Computed values

compound  symmetry  case  theory  remark  result  lab value
B20 chromium monogermanide  -  at 9 GPa  r2SCAN  -  magnetization M 0.88 Bohr magnetons per atom  -
Cd2Ge3O8  No. 12  +1.2% [100] uniaxial strain  r2SCAN  -  volume per atom 11.5 Å³ per atom  -
Li9BiSb2  No. 71  -  HSE06  -  volume per atom 17.7 Å³ per atom  -
Ti4CoGa3  No. 123  -  PBEsol  -  K_0 140 GPa  -
ZrTa2Fe3  P4/mmm  spins ferromagnetic  r²SCAN+SOC  -  computed electronic band gap 0.00 eV  -
C10H8N6  No. 4  at 1 GPa  HSE06+D3  -  CBM effective mass 3.62 m0  -
TiRuSi  No. 62  -  r2SCAN  -  DOS near E_F (about ±0.4 eV) 0.438 states/eV per atom  -
Pb2CdSnSe4  No. 166  -  r²SCAN+SOC  doubtful: the gap is so narrow that the bands may be inverted  hole conductivity effective mass (directional harmonic mean) 0.165 m0  -
Hg3Cd5S7Se  No. 156  lattice parameters set to Hg3Zn5S7Se values  GLLB-SC  -  hole conductivity effective mass (directional harmonic mean) 0.305 m0  -
Ga2Al4As5P  No. 156  -  r2SCAN  -  strong-absorption edge at α = 10 × 10⁴ cm⁻¹ 2.912 eV; reflectance (589 nm) 29.43 %; optical constant n at 589 nm 3.369; extinction coefficient κ (λ = 589 nm) 0.089; optical constant n at 193 nm 1.476; extinction coefficient κ (λ = 193 nm) 2.861  -
Ti3FeO6  No. 36  -  PET-OMat-S (machine-learned potential)  -  volume per atom 10.4 Å³ per atom  -
α-Sr2VO4  No. 139  -  MACE-MPA-0 (machine-learned potential)  -  volume per atom 13.7 Å³ per atom  volume 13.22 Å³/atom (diffraction)
MnGeO2  No. 36  -1% (010) biaxial strain  HSE06  -  computed electronic band gap 2.46 eV  -
BaMoSbO6  P-31c  -  PET-OMat-S (machine-learned potential)  -  elastic tensor component C44 31.97 GPa; ν_H 0.330; longitudinal sound velocity v_l (polycrystalline) 5.009 km/s; transverse acoustic velocity v_T in polycrystalline form 2.525 km/s; Debye characteristic temperature from elastic data 332.6 K  -
Pb2SSe  P4/mmm  -  PBEsol  -  total energy with respect to the Pmn21 structure 1.21 meV atom⁻¹  -
Mn3FeCo4  No. 139  -  MACE-MPA-0 (machine-learned potential)  -  Voigt–Reuss–Hill shear modulus 74.90 GPa; isotropic Young's modulus in the Voigt–Reuss–Hill (VRH) scheme 179.2 GPa; highest zone-center phonon frequency of the computed cell 227.4 1/cm; ν_H 0.197; longitudinal sound velocity v_l (polycrystalline) 4.830 km/s; transverse acoustic velocity v_T in polycrystalline form 2.968 km/s  -
In5P2Bi2Sb  No. 5  +1.5% biaxial strain in (001), no Poisson relaxation  HSE06  -  computed electronic band gap 0.00 eV  -
Nb4MnCrB4  No. 83  -  r2SCAN  -  DOS near E_F (about ±0.2 eV) 0.334 states/eV per atom; Voigt–Reuss–Hill shear modulus 202.4 GPa; isotropic Young's modulus in the Voigt–Reuss–Hill (VRH) scheme 487.5 GPa; elastic tensor component C11 523.0 GPa; elastic tensor component C12 134.2 GPa; elastic tensor component C13 163.9 GPa  -
CuFeCoSnGe  No. 51  all spins aligned parallel  PBEsol  -  unit cell dimension a 5.159 Å; b-axis lattice constant 3.730 Å; c-axis length 7.157 Å; ρ 8.915 g cm⁻³; average nearest-neighbour interatomic distance 2.465 Å  -
VSnTiS6  Cm  -  r²SCAN+D3(BJ)  -  volume per atom 20.0 Å³ per atom  -
BaScIrO6  No. 149  -  revTPSS  -  DOS near E_F (about ±0.2 eV) 0.550 states/eV per atom; spin polarization ratio near the Fermi energy 93.58 %; largest on-site spin moment 1.025 μB  -
Fe2AgIn3  No. 123  -  optPBE-vdW  -  volume per atom 18.1 Å³ per atom  -
Pb3Zn2Te5  No. 166  -  HSE06  doubtful: it includes the strain energy of another functional's geometry  ΔH_f -0.35 eV atom⁻¹  -
Y3Ru2Au  No. 123  -  PBEsol  -  DOS near E_F (about ±0.2 eV) 0.498 states/eV per atom; Voigt–Reuss–Hill shear modulus 44.25 GPa; isotropic Young's modulus in the Voigt–Reuss–Hill (VRH) scheme 117.4 GPa; elastic tensor component C11 199.3 GPa; elastic tensor component C12 55.24 GPa; elastic tensor component C13 87.68 GPa  -
Ru3CuAl4  No. 65  -  LDA  -  DOS near E_F (about ±0.2 eV) 0.299 states/eV per atom  -
Ni2B3  P63/mmc  -  MACE-MPA-0 (machine-learned potential)  doubtful: it relaxed to a cell whose proportions differ from the given one's by over 8%  softest optical mode frequency at q = 0 (negative if unstable) 116.0 1/cm  -
Au7Ni2In2  Immm  -  PBEsol  -  DOS near E_F (about ±0.4 eV) 0.472 states/eV per atom  -
W3MoO12  No. 47  -1.6% (010) biaxial strain  PBEsol  doubtful  CBM effective mass 0.22 m0  -
Mn3Pb  Pm-3m  -  TM  not the ground state  volume per atom 15.6 Å³ per atom  -
CdAlBr5  No. 71  -  PBEsol  -  volume per atom 29.7 Å³ per atom  -
Cs3RbSe2  Ibam  -  HSE06  -  ΔH_f -1.17 eV atom⁻¹  -
BiInO3  Pcca  -  revTPSS  doubtful: it includes the strain energy of another functional's geometry  ΔH_f -1.33 eV atom⁻¹  -